DFT results

GGA-PBE gives a thin (001)-oriented layer of LuN (about 10 Å thick) (remark: doubtful) a computed minimum vertical band gap of 0.312 eV.

GGA-PBE predicts that rhombohedral LiAgCl2(10-10) surface (R-3m, rhombohedral) (5.4 Å film) has a computed minimum vertical band gap of 2.409 eV.

HSE06@PBE predicts that tetragonal ZrGeO4(100) surface (I-4m2, tetragonal) (7.7 Å film) has a computed minimum vertical band gap of 4.660 eV.

HSE06@PBE predicts that orthorhombic ZnMgO2(100) surface (Pmn2_1, orthorhombic) (9.8 Å film) has a computed minimum vertical band gap of 3.921 eV. Experimentally, ZnMgO2 (alloy, P63mc) has a band gap of 4.5 eV (film).

PBE+D3(BJ) predicts that a 2D form of rhombohedral InSbTe3 (R3m, rhombohedral) (1 layer) has a computed minimum vertical band gap of 1.024 eV.

PBE0@PBE predicts that orthorhombic Sb4S3Se3 (Pmn2_1, orthorhombic) has a computed minimum vertical band gap of 2.295 eV. When Sb4S3Se3 (alloy, Pnma) is measured, the band gap is 1.33 eV (nanostructure, optical absorption).

HSE06 hybrid DFT predicts that orthorhombic MgSiP2(010) surface (Pna2_1, orthorhombic) (8.1 Å film) has a computed minimum vertical band gap of 2.412 eV. When bulk MgSiP2 (chalcopyrite, I-42d) is measured, the band gap is 2.34 eV (UV-vis-NIR transmittance).

PBE0@PBE gives orthorhombic LiSi2N3 (Cmc2_1, orthorhombic) a computed minimum vertical band gap of 7.792 eV.

HSE06@PBE gives trigonal GaInSe2 (P-3m1, trigonal) a computed minimum vertical band gap of 1.077 eV.

HSE06+D3(BJ) predicts that a sheet of InTe (P-6m2) (3 layers) has a computed minimum vertical band gap of 1.372 eV. When InTe (P63/mmc) is measured, the band gap is 1.8 eV (film, 2 layers, scanning tunnelling spectroscopy).

HSEsol predicts that A-type Lu2O3(0001) surface (11.4 Å film) has a computed minimum vertical band gap of 5.367 eV. Experimentally, bulk Lu2O3 (cubic, Ia-3) has a band gap of 5.8 eV.

HSEsol predicts that YAlO3 (R-3c) has a computed minimum vertical band gap of 6.725 eV.